{"compound": "SnCaF4", "space_group": "P4/mmm", "method": "hybrid DFT (HSE06)", "calculated electronic band gap [eV]": 4.54}
{"compound": "ordered Sc0.5Al0.5N", "space_group": "R-3m", "system": "-0.8% [11-20] uniaxial strain", "method": "DFT (r2SCAN)", "calculated electronic band gap [eV]": 1.15}
{"compound": "Mo2C", "space_group": "P-3m1", "method": "hybrid DFT (HSE06)", "E_f [eV atom⁻¹]": -0.08, "measured": "Mo2C (phase not stated): formation enthalpy = -10.9 kcal/mol (298 K)"}
{"compound": "Sr2Ru4Ge2AsP", "space_group": "Amm2", "system": "-1% isotropic strain within the (100) plane", "method": "HSEsol+SOC", "calculated electronic band gap [eV]": 0.00}
{"compound": "InAlMo2O8", "space_group": "P-3m1", "system": "-0.5% isotropic strain within the (0001) plane", "method": "DFT (r2SCAN)", "length of lattice vector a [angstrom]": 5.546, "cell parameter along the c axis [angstrom]": 7.252, "density [g/cc]": 3.969, "mean nearest-neighbour (NN) spacing [angstrom]": 1.864, "shortest O–X distance (X in the first shell) [angstrom]": 1.724, "longest center-to-vertex distance in the O coordination polyhedron [angstrom]": 1.883}
{"compound": "CuBiW2O8", "space_group": "P1", "system": "+0.5% biaxial strain in the (001) plane", "method": "DFT (PBEsol)", "average volume per atom [Å³/atom]": 13.3, "measured": "unstrained CuBiW2O8 (P1): volume = 13.12 Å³/atom (diffraction)"}
{"compound": "Ti3AuZn2", "space_group": "P4mm", "method": "DFT (r2SCAN)", "bulk elastic modulus [GPa]": 133}
{"compound": "zinc blende AlSb", "system": "shear strain of +1.5% between the [110] and [001] directions", "method": "GW (G₀W₀@r2SCAN)", "calculated electronic band gap [eV]": 1.84, "measured": "unstrained AlSb (zincblende, F-43m): band gap = 1.6 eV (0 K)"}
{"compound": "Ta8Co2SiGe", "space_group": "P422", "method": "PET-OMat-S (machine-learned potential)", "bulk elastic modulus [GPa]": 203}
{"compound": "Mg2Zn2SeTe3", "space_group": "P-4m2", "system": "+0.75% shear strain between [100] and [001]", "method": "DFT (PBEsol)", "remark": "without LO-TO splitting", "highest phonon wavenumber at q = 0 (without LO–TO splitting) [cm⁻¹]": 309}
{"compound": "SnGeSSe", "space_group": "R3m", "system": "at a pressure of 1 GPa", "method": "DFT (r2SCAN)", "(V − V0)/V0 [%]": -3.404}
{"compound": "MoAs", "space_group": "P-6m2", "method": "vdW-DF-cx", "remark": "without LO-TO splitting", "highest phonon wavenumber at q = 0 (without LO–TO splitting) [cm⁻¹]": 293}
{"compound": "Au2In3Ag", "space_group": "R3m", "method": "PET-OMAD-S (machine-learned potential)", "second-order elastic constant C44 [GPa]": 5.08, "polycrystalline Poisson's ratio ν (Hill average)": 0.448, "polycrystalline longitudinal sound velocity [km s⁻¹]": 2.838, "transverse elastic wave velocity in the polycrystal [km s⁻¹]": 0.872, "ΘD (elastic) [K]": 104.9}
{"compound": "BaFeCoP2", "space_group": "I-4m2", "method": "rMS-RPBEl", "E_f [eV atom⁻¹]": -0.78}
{"compound": "LaFBr2", "space_group": "P6_3/mmc", "system": "+0.75% [11-20] uniaxial strain", "method": "r2SCAN+rVV10", "average volume per atom [Å³/atom]": 26.8}
{"compound": "Cd5PbSSe5", "space_group": "R3", "method": "DFT (r2SCAN)", "average electron effective mass [m_0]": 0.22}
{"compound": "Mn2CoAl", "space_group": "P4mm", "method": "DFT (r2SCAN)", "remark": "doubtful: a reported test of magnetic order or of stability may not show what is said of it", "magnetization M [μB per atom]": 1.94, "measured": "Mn2CoAl (F-43m): saturation moment per atom = 0.5 μB (polycrystal, 5 K, SQUID magnetometry)"}
{"compound": "LaNiZnGa", "space_group": "R3m", "method": "DFT (PBEsol)", "bulk elastic modulus [GPa]": 82}
{"compound": "Rb2TlCO3F", "space_group": "P2_1/m", "method": "DFT (r2SCAN)", "average volume per atom [Å³/atom]": 18.8}
{"compound": "KCl2", "space_group": "I4/mmm", "method": "DFT (PBEsol)", "lowest zone-centre optic mode frequency (negative when imaginary) [cm⁻¹]": 33.18, "average electronic part of the relative permittivity": 3.082, "static refractive index n(0) averaged over directions": 1.755, "signed birefringence (nε − nω)": 0.708}
{"compound": "ordered ScGa0.5Al0.5", "space_group": "Pmma", "method": "AM05", "calculated electronic band gap [eV]": 0.00}
{"compound": "wurtzite-kesterite Cu2ZnSiS4", "system": "-1.2% isotropic strain within the (100) plane", "method": "DFT (PBEsol)", "lowest zone-centre optic mode frequency (negative when imaginary) [cm⁻¹]": 66.36, "average electronic part of the relative permittivity": 7.780, "static refractive index n(0) averaged over directions": 2.789}
{"compound": "InGa2AlP4", "space_group": "P-42m", "method": "DFT (PBEsol)", "remark": "without LO-TO splitting", "highest phonon wavenumber at q = 0 (without LO–TO splitting) [cm⁻¹]": 422}
{"compound": "Sc3CoAu2", "space_group": "P4/mmm", "method": "BLYP", "average volume per atom [Å³/atom]": 19.1}
{"compound": "Zr3NiO", "space_group": "Cmcm", "system": "(001)-plane biaxial strain: +2%, cell clamped out of plane", "method": "HISS", "electronic density of states near the Fermi level (within about 0.2 eV) [states/eV per atom]": 0.452, "strain-induced change in total energy [meV per atom]": 15.71, "average in-plane normal stress (+ tensile, − compressive) [GPa]": 7.615}
{"compound": "Ba2Sr2As2O", "space_group": "I4/mmm", "method": "AK13", "orientationally averaged effective hole mass (harmonic average) [m_0]": 0.478}
{"compound": "cubic BP", "system": "+2% [110] uniaxial strain", "method": "DFT (r2SCAN)", "average volume per atom [Å³/atom]": 11.8, "measured": "unstrained BP (F-43m): volume = 11.77 Å³/atom (diffraction)"}
{"compound": "Ga2AlN2Sb", "space_group": "Cm", "method": "N12", "calculated electronic band gap [eV]": 0.00}
{"compound": "TiPd2Sb", "space_group": "P4/mmm", "method": "DFT (r2SCAN)", "density [g/cc]": 9.535, "mean nearest-neighbour (NN) spacing [angstrom]": 2.844, "length of lattice vector a [angstrom]": 4.021, "cell parameter along the c axis [angstrom]": 4.119, "average nearest-neighbor distance at the 12-coordinate Pd site [angstrom]": 2.867}
{"compound": "PbGeSi6", "space_group": "Cm", "method": "DFT-LDA", "average volume per atom [Å³/atom]": 21.6}
{"compound": "YAl2CNO", "space_group": "R-3m", "method": "TASK", "calculated lowest direct bandgap [eV]": 1.800}
{"compound": "CaMgAgLa", "space_group": "F-43m", "method": "PET-OMat-S (machine-learned potential)", "E_f [eV atom⁻¹]": -0.17}